compound	space group	system	lab value	theory	atomic volume [A^3/atom]
Y2ScAlO6	P-6m2, No. 187	+1% biaxial strain in the (0001) plane	-	MACE-MPA-0 (machine-learned potential)	13
WHfSe2Te2	P-6m2	+1% uniaxial strain along [11-20]	-	PBE+D3(BJ)	23
TaC	P3m1	-	TaC (Fm-3m): volume 11.04 Å³/atom (diffraction)	DFT-r2SCAN	14
D022 NbAl3	-	-	-	PW91	16
CdZn2SeTe2	Cm	+2.4% biaxial strain in the (010) plane	-	Stillinger-Weber (force field)	29
ZrVSi2	Pmmm, No. 47	-	-	PET-OMAD-S (machine-learned potential)	15
Mg2ZnO3	I4/mmm, No. 139	+0.75% biaxial strain in the (001) plane	-	rigid-ion Morse (force field)	9
ordered HgSe0.25Te0.75	R3m, No. 160	-0.5% uniaxial strain along [0001]	-	DFT-PBE	35
HfZrMoN3	P3m1, No. 156	-	-	PBE+D3(BJ)-ATM+SOC	11
fergusonite YNbO4	C2/c	-	volume 12.36 Å³/atom (diffraction)	SevenNet-0 (machine-learned potential)	13
BaSnO2S	P4/mmm, No. 123	at 5 GPa	-	DFT-PBE	18
In3PAs2	I-4m2, No. 119	-	-	MACE-MPA-0 (machine-learned potential)	29
Ti5C2N3	I4/mmm	-1.5% uniaxial strain along [001]	-	DFT-PBE	10
Ge2Si2C	R3m, No. 160	-3% biaxial strain in the (0001) plane	-	GFN1-xTB (tight binding)	18
B2 CuZn	-	-	volume 12.77 Å³/atom (diffraction)	PET-OMat-S (machine-learned potential)	13
In5YN6	P31m	-	-	DFT-PBEsol	16